First-principles data

(1 0 0)-oriented HgP2 surface in Pna21, 14.7-Å-thick slab | HISS (remark: doubtful: it includes the strain energy of another functional's geometry) | surface energy: 0.40 J/m2
titanium disilicide (TiSi2) in P3212, point defect Cd_Ti, 1 out of 9 | hybrid DFT (HSE06) | density of states within about 0.4 eV of the Fermi level: 0.278 states/eV per atom
Ni3Te2Se4 in C2/m, (110) surface, 14.4 Å film | r2SCAN+rVV10 | work function: 5.35 eV
Mg4Zr3TiO12 in P-1 | MACE-MPA-0 (machine-learned potential) | formation energy: -3.10 eV/atom
Mo2Rh3Co3 in P-6m2, neutral point defect V_Mo (site 2 of 2), 24 atoms/cell | hybrid DFT (HSE06) | density of states within about 0.4 eV of the Fermi level: 0.436 states/eV per atom | spin polarisation near the Fermi level: 5.51 % | net spin moment of the cell: 14.87 μB | largest spin moment on one atom: 2.131 μB
MoPt2Cu in Cmmm | PET-OMat-S (machine-learned potential) | volume: 14.6 Å³/atom
Ca3SiO5 in P63mc, F substituting for O (site 3 of 3), 1 in 20 | DD-r2SCANH | calculated widest gap near the Fermi level: 2.880 eV | calculated gap between filled and empty levels: 2.832 eV | net spin moment of the cell: 1 μB | largest spin moment on one atom: 0.071 μB
Nb5Ru3 in P4/mmm, neutral point defect Nb_Ru (site 2 of 2), 32 atoms/cell | DFT (r2SCAN) | mean outward shift of the defect site's first shell of neighbours: 0.007 Å | largest shift of a host atom: 0.025 Å
InSn2Sb3 in I4/mmm, point defect Se_Sb (next to 1 In and 5 Sn), 1 out of 15 | v2-sregTM (remark: doubtful) | density of states within about 0.4 eV of the Fermi level: 0.462 states/eV per atom
Ga3BN2As2 in P1 | hybrid DFT (HSE06) | calculated band gap: 0.00 eV
ZnHfN2 in I-42d, neutral point defect Hf_Zn, 32 atoms/cell | BEEF-vdW (remark: doubtful: the moment doesn't fit the electron count, so bands are partly filled on this k-mesh) | net spin moment of the cell: 1.702 μB | largest spin moment on one atom: 0.262 μB
(1 1 0)-oriented W2Pt3Pd surface in Pmm2, 4.5-Å-thick slab | hybrid DFT (HSE06) | density of states within about 0.2 eV of the Fermi level: 0.593 states/eV per atom
Sc4Hf3TaN8 in R-3m, point defect Zr_Hf, 1 out of 6 | hybrid DFT (HSE06) | substitution energy: -0.03 eV
ZrTi3C2 in P-3m1 | MS-PBEl | density of states within about 0.4 eV of the Fermi level: 0.794 states/eV per atom
VIr2 in I41/amd | DFT (PBEsol) | transverse speed of sound in a polycrystal: 3.142 km/s | elastic Debye temperature: 436.1 K
(10-11)-oriented Pt3Pd2Zn4 surface in P-3m1, 10.1-Å-thick slab | hybrid DFT (HSE06) | work function: 4.37 eV
V2ZnN in R-3m, neutral vanadium on the zinc site, 28 atoms/cell | DFT (r2SCAN) | mean outward shift of the defect site's first shell of neighbours: -0.029 Å | largest shift of a host atom: 0.033 Å
BaPdO3 in C2/m, (100) surface, 4.9 Å film | HISS | ionization potential: 5.31 eV
ScMnCo2C in P2/m, neutral point defect V_C, 30 atoms/cell | hybrid DFT (HSE06) | density of states within about 0.4 eV of the Fermi level: 0.170 states/eV per atom | spin polarisation near the Fermi level: 19.39 % | net spin moment of the cell: 34.69 μB | largest spin moment on one atom: 3.323 μB
TiPdSi in Pnma, Ag substituting for Pd, 1 in 8 | GAM | substitution energy: 2.00 eV
fcc ruthenium, point defect Ni_Ru, 1 out of 27 | DFT (PBEsol) | density of states within about 0.4 eV of the Fermi level: 1.021 states/eV per atom
TaNbNi2 in Imma | DFT (r2SCAN) | density of states within about 0.4 eV of the Fermi level: 0.572 states/eV per atom | shear modulus (Hill average): 79.30 GPa | Young's modulus (Hill average): 212.0 GPa | energy of mixing from TaNi and NbNi in the P4/nmm structure: 0.895 meV/atom | Poisson's ratio (Hill average): 0.337 | longitudinal speed of sound in a polycrystal: 5.329 km/s
TaW5Mo6 in Immm | r2SCAN+SOC | density of states within about 0.4 eV of the Fermi level: 0.433 states/eV per atom
Zr4SnPN2 in P-6m2, (11-20) surface, 8.3 Å film | DFT (r2SCAN) | mean distance to the nearest neighbour: 2.343 Å | distance between the film's outermost nuclei: 7.273 Å | shortest distance between two atoms: 2.132 Å
Nb2RuTe4, (110) surface slab, approximately 11 Å thick, indexed in the ordered unit cell, with S on the outermost Te sites | DFT (PBEsol) | calculated band gap: 0.00 eV
D024 TiPd3 | hybrid DFT (HSE06) | formation energy: -0.78 eV/atom [experiment: formation enthalpy -260 kJ/mol (powder, direct synthesis calorimetry)]
strontium iodide (SrI2) in Pbca, (0 1 0)-oriented surface, 22.7-Å-thick slab | DFT (r2SCAN) | electron affinity: 2.52 eV
CoNiCuSi in F-43m, point defect Mn_Co, 1 out of 8 | EV93 | density of states within about 0.4 eV of the Fermi level: 0.631 states/eV per atom
In4Al2P3Sb3 in Cm | DFT (r2SCAN) | volume: 28.3 Å³/atom
(1 0 0)-oriented Hf2MoZn2 surface in Cmmm, 3.6-Å-thick slab | hybrid DFT (HSE06) | calculated band gap: 0.00 eV
(0 0 1)-oriented CaNi4Sn6 surface in I-42m, 9.4-Å-thick slab | DFT (r2SCAN) | work function: 4.54 eV
(1 0 0)-oriented Au3InSbBi surface in P21/m, 14.8-Å-thick slab | DFT (r2SCAN) | density of states within about 0.2 eV of the Fermi level: 0.380 states/eV per atom